* NbMo<sub>2</sub>S<sub>3</sub>Se<sub>3</sub> (P3m1, trigonal), +0.75% (0001) biaxial strain: r2SCAN+D3(BJ) density of states within about 0.2 eV of the Fermi level 0.283 states/eV per atom, energy relative to the unstrained cell 1.530 meV/atom, mean in-plane stress, positive in tension 1.854 GPa
* Zn3PbO4 (R3m): rev-vdW-DF2 hole mass (harmonic mean over directions) 0.585 m_e
* ordered MoSe<sub>0.5</sub>Te<sub>1.5</sub> (Pm, monoclinic): r2SCAN+D3(BJ) shortest distance from Mo to its first shell of neighbours 2.515 Å, longest distance from Mo to its first shell of neighbours 2.882 Å
* ordered Mg<sub>0.5</sub>Zn<sub>0.5</sub>Se (P3m1, trigonal): GW (G₀W₀@PBE) calculated band gap 2.86 eV
* NbSnSe4, sheet, on the lattice of NbSnS4: DFT-PBE mean distance to the nearest neighbour 2.617 Å, height between the outermost atoms 3.273 Å, mean distance from the Se site to its 3 nearest neighbours 2.663 Å
* HfTi4N5 (Immm), +1.2% shear strain between [010] and [001]: MACE-MPA-0 (machine-learned potential) energy relative to the unstrained cell 0.555 meV/atom, shear stress 1.477 GPa
* hexagonal close-packed lanthanum metal, +0.8% (0001) biaxial strain: DFT-PBEsol density of states within about 0.2 eV of the Fermi level 1.830 states/eV per atom, energy relative to the unstrained cell 0.630 meV/atom, mean in-plane stress, positive in tension 0.344 GPa
* WGeSi (C2/m): DFT-PBEsol density of states within about 0.4 eV of the Fermi level 0.196 states/eV per atom
* ZrSiC<sub>2</sub> (P6<sub>3</sub>mc, hexagonal): DFT-PBEsol (remark: doubtful) lattice constant c 11.23 Å
* β′-TaRu, relaxed from Cmmm: DFT-PBEsol volume 15.5 Å³/atom; vs experiment: volume = 15.37 Å³/atom (diffraction)
* Al<sub>2</sub>GaP<sub>2</sub>As (P3m1, trigonal), under biaxial strain of +3% in the (10-10) plane, other dimensions fixed: GFN1-xTB (tight binding) energy relative to the unstrained cell 17.47 meV/atom, mean in-plane stress, positive in tension 4.036 GPa
* Lu<sub>2</sub>GaAlO<sub>6</sub> (Cm, monoclinic): DFT-PBEsol mean electron mass 0.35 m_e
* ZrHfMo<sub>4</sub>N<sub>6</sub> (P-3m1, trigonal), -3% [0001] uniaxial strain: DFT-PBEsol volume 10.3 Å³/atom
* GeBi<sub>3</sub>SbTe<sub>7</sub> (P3m1, trigonal): rev-vdW-DF2 hole mass (harmonic mean over directions) 0.080 m_e
* Cr<sub>3</sub>MnGaSn (P4mm, tetragonal): DFT-PBEsol density 8.619 g/cm³, mean distance to the nearest neighbour 2.479 Å, lattice constant a 2.963 Å, lattice constant c 8.762 Å, mean distance from the Sn site to its 14 nearest neighbours 2.823 Å
* β-copper(II) diphosphate (C2/m, monoclinic), pressure: 3 GPa: SevenNet-l3i5 (machine-learned potential) volume 11.1 Å³/atom; vs experiment: Cu2P2O7 (C2/m) at ambient pressure: volume = 10.91 Å³/atom (diffraction)
* Sn<sub>2</sub>Pb<sub>3</sub>Si<sub>3</sub> (Pm, monoclinic): DFT-PBEsol (remark: doubtful: it includes the strain energy of another functional's geometry) energy of formation 0.32 eV/atom
* Hg<sub>3</sub>ZnS<sub>2</sub>Se<sub>2</sub> (P3m1, trigonal): DFT-PBEsol volume 25.6 Å³/atom
* PtTe2, sheet: DFT-HSE06 calculated smallest direct gap 1.419 eV
* PbAl<sub>7</sub> (P4/mmm, tetragonal): PET-OMat-S (machine-learned potential) volume 18.9 Å³/atom
* ordered Ge<sub>0.25</sub>Si<sub>0.75</sub> (P3m1, trigonal), under biaxial strain of +2.4% in the (0001) plane, other dimensions fixed: GFN1-xTB (tight binding) energy relative to the unstrained cell 14.48 meV/atom, mean in-plane stress, positive in tension 3.946 GPa
* hafnium(IV) oxide (I4<sub>1</sub>/amd, tetragonal), in the unit cell of TiO<sub>2</sub>: DFT-PBE (remark: without LO-TO splitting) top optical phonon 862 cm-1; vs experiment: unstrained HfO2 (monoclinic, P21/c): highest zone-centre phonon = 774 cm⁻¹ (highest Raman-active mode, Raman spectroscopy)
* CoNiAl<sub>2</sub> (Pmn2<sub>1</sub>, orthorhombic): BLYP density of states within about 0.2 eV of the Fermi level 0.671 states/eV per atom
* Sc<sub>3</sub>AlO<sub>6</sub> (Cm, monoclinic): DFT-PBEsol energy of formation -3.41 eV/atom
* Pt2NiAg2Cu7 (Pmm2): RPBE (remark: doubtful: it includes the strain energy of another functional's geometry) energy of formation 0.09 eV/atom
* VNbN<sub>2</sub> (P3m1, trigonal), in the unit cell of TaNbN<sub>2</sub>: DFT-PBE density of states within about 0.2 eV of the Fermi level 0.562 states/eV per atom, mean Fermi velocity 2.180 10⁵ m/s
* B20 CoSi (P213), +2.4% biaxial strain in the (111) plane, other dimensions held: DFT-PBEsol lowest optical phonon at the zone centre (negative if imaginary) 172.3 cm⁻¹
* Ge<sub>5</sub>Si<sub>9</sub> (R3m, rhombohedral): RPBE (remark: doubtful: it includes the strain energy of another functional's geometry) energy of formation 0.06 eV/atom
* tantalum monophosphide (P-6m2, hexagonal): DFT-PBEsol bulk modulus 216 GPa; vs experiment: TaP (I41md): bulk modulus = 225 GPa (synchrotron XRD in a diamond anvil cell)
* Heusler YCu<sub>2</sub>In: PBE+U volume 18.4 Å³/atom; vs experiment: volume = 17.98 Å³/atom (diffraction)
* Pb<sub>3</sub>HfNb<sub>2</sub>O<sub>9</sub> (Cmmm, orthorhombic), pressure: 6 GPa: DFT-PBE density of states within about 0.4 eV of the Fermi level 0.280 states/eV per atom
* niobium monoarsenide (Fm-3m, cubic): DFT-PBEsol density of states within about 0.2 eV of the Fermi level 0.857 states/eV per atom